Within BLYP, orthorhombic LiMnO4 (lithium permanganate) (space group Cmcm) is found to have a calculated band gap of 1.43 eV.

Within hybrid DFT (HSE06), CoFe (space group Pmma) (remark: not the ground state) is found to have a calculated band gap of 0.00 eV. In the lab, CoFe (phase not stated) shows a band gap of 0 eV (metallic, no gap).

tetragonal ordered Ta1.5Nb0.5Mo (space group I4/mmm) (I4/mmm site ordering, fraction of unlike pairs = 56%) was studied in DFT (r2SCAN), where its calculated band gap equals 0.00 eV.

Within hybrid DFT (HSE06), monoclinic S1 Sn1 Te1 (space group Pm) (Pm site ordering, fraction of unlike pairs = 63%) is found to have a calculated band gap of 0.00 eV.

triclinic C8H16N2O8S2 (space group P-1) (at 2 GPa) was studied in r²SCAN+D3(BJ), where its calculated band gap equals 3.50 eV.

Within hybrid DFT (HSE06), tetragonal Bi2 O1 Sr5 Te1 (space group P4/mmm) is found to have a calculated band gap of 1.41 eV.

Within hybrid DFT (HSE06), BiNbO4 (space group Cmc21) (+2% uniaxial strain along [100], other dimensions held) is found to have a calculated band gap of 3.71 eV. As measured, unstrained BiNbO4 (Pnna) has a band gap of 3.08 eV (powder, diffuse reflectance).

rhombohedral CO2 (carbon dioxide) (space group R-3m) was studied in rVV10, where its calculated band gap equals 6.24 eV.

orthorhombic intermetallic CoSnAl2 (space group Cmcm) (same cell size and shape as CoGaAl2) was studied in DFT (PBEsol), where its calculated band gap equals 0.00 eV.

rhombohedral intermetallic Cu3AgAl3 (space group R3) was studied in hybrid DFT (HSE06), where its calculated band gap equals 0.00 eV.

Within HSE12s+SOC, monoclinic Bi2 Sb1 Sc6 Te3 (space group C2/m) ((001) in-plane biaxial strain of -4.5%, no out-of-plane cell relaxation) is found to have a calculated band gap of 0.00 eV.

hexagonal strontium gallium arsenide SrGa2As2 (space group P63/mmc) (same cell size and shape as SrGa2P2) was studied in optB88-vdW, where its calculated band gap equals 0.00 eV.

Within MS1, monoclinic Ge2 Lu1 O7 Sc1 (space group C2) is found to have a calculated band gap of 4.55 eV.

Within WC, cubic Cl1 F1 H8 N2 (space group F-43m) is found to have a calculated band gap of 5.67 eV.

Within DFT (LDA), wurtzite indium antimonide (under uniaxial strain of -1.2% in the [0001] direction) is found to have a calculated band gap of 0.00 eV. Experimentally, unstrained InSb (ZnS type, F-43m) has a band gap of 0.17 eV (298 K).

orthorhombic magnesium vanadium oxide MgV2O5 (space group Cmcm) ([001]–[100] shear strain: +1.12%) was studied in hybrid DFT (HSE06), where its calculated band gap equals 3.48 eV.